Computed values

Cu2MgSiS4 in Pmn21 by DFT-r2SCAN → theoretical VBM–CBM gap 2.2 eV; vs expt.: band gap 3.2 eV (powder, UV/Vis/NIR diffuse reflectance)